DFT results

Compound & Space group & System & Theory & Remark & Result & expt. \\
\hline
CdAlPSe & R3m & - & DFT (r2SCAN) & - & E$_{form}$ -0.69 eV per atom & - \\
Nb$_4$CSb$_2$P & P$\bar{3}$m1 & - & hybrid DFT (HSE06) & - & cell volume per atom 17.1 Å^3/atom & - \\
ScBi$_2$SbS$_6$ & P1 & -1.2% uniaxial strain along [001] & hybrid DFT (HSE06) & - & calculated minimum direct band gap 2.498 eV & - \\
Sr-Pt-Pb compound SrPtPb$_3$ & I4mm & at 5 GPa & DFT-PBEsol & - & minimum optical phonon frequency ω$_{min}$ at the Γ point (imaginary modes negative) 28.58 1/cm & - \\
TiSe (titanium selenide) & P$\bar{6}$m2 & - & DFT (LDA) & - & cell volume per atom 16.1 Å^3/atom & TiSe (P63/mmc): volume 17.06 Å³/atom (diffraction) \\
CdCo$_2$P$_2$ (cadmium cobalt phosphide) & I4/mmm & - & MACE-MPA-0 (machine-learned potential) & without LO-TO splitting & ω$_{max}$(Γ) 397 1/cm & - \\
D019 WCo$_3$ & P6$_3$/mmc & -3% uniaxial strain along [0001] & r2SCAN+rVV10 & - & density of electronic states g(E) within roughly 0.2 eV on either side of the Fermi level 0.571 states/eV per atom; spin polarisation near the Fermi level -2.28 %; maximum site-projected spin moment 0.496 μ_B; energy difference ΔE with respect to the unstrained lattice 11.70 meV/atom; uniaxial stress σ (positive in tension) -12.15 GPa & - \\
In5As4Sb & I-4m2 & - & rMGGAC & - & calculated minimum direct band gap 0.880 eV & - \\
Ge2Sn5Si & Cmm2 & - & MACE-MPA-0 (machine-learned potential) & - & cell volume per atom 32.1 Å^3/atom & - \\
Ag$_2$HgSiS$_2$Se$_2$ & C2 & - & rev-vdW-DF2 & - & effective mass of electrons 0.18 m_e & - \\
YScCu & I4mm & - & hybrid DFT (HSE06) & - & E$_{form}$ -0.15 eV per atom & - \\
MgCd$_2$Hg$_2$Se$_5$ (magnesium cadmium mercury selenide) & I$\bar{4}$m2 & - & MACE-MPA-0 (machine-learned potential) & - & E$_{form}$ -0.59 eV per atom & - \\